Experiment gives SbAs (R-3m) a volume of 25.35 Å³/atom (diffraction).
Q: What does r²SCAN+D4 give for antimony arsenide (R3m, No. 160)?
A: The average volume per atom is 25.9 Å^3/atom.

Task: estimate the HSE06 result for CaAs2P (P-1).
Answer: average volume per atom 22.3 Å^3/atom